Computed values

## LiCuGaSe₃ (#9)
r2SCAN results
net moment: 0.00 μB per atom

## GdRu₆P₄ (#187)
r2SCAN results
shear modulus: 112 GPa
Young's modulus: 291 GPa

## Ba₂BiInSe₅ (#36)
r²SCAN+rVV10 results
bulk modulus: 41 GPa

## KPbBiF₆ (#174)
PBE results
energy of formation: -2.50 eV per atom

## L12 LaTl3 (Pm-3m)
r2SCAN results
net moment: 0.00 μB per atom

## SrRhIrO₆ (#163)
r2SCAN results
net moment: 0.00 μB per atom

## copper iodide (CuI) (#129)
r²SCAN+D3 results
volume: 26.1 Å³ per atom
lab value: CuI (F-43m): volume 29.08 Å³/atom (diffraction)

## GdAuAs₂ (#64)
r2SCAN results
density: 10.05 g/cm³
energy above competing phases: 72 meV/atom
cohesive energy: 4.12 eV/atom
states at Fermi level: 0.16 per eV per atom

## Cs₂AgCoCl₆ (#225)
r²SCAN+rVV10 results
density: 4.33 g/cm³
energy above competing phases: 27 meV/atom
cohesive energy: 3.26 eV/atom

## U2MnC3 (Immm)
r2SCAN results
energy of formation: -0.26 eV per atom

## SrCaLu₂O₅ (#63)
PBE results
energy of formation: -3.21 eV per atom

## Co₅Pt₁₃Sn₂ (#65)
PBE results
density: 16.81 g/cm³
energy above competing phases: 59 meV/atom
cohesive energy: 5.31 eV/atom
states at Fermi level: 1.01 per eV per atom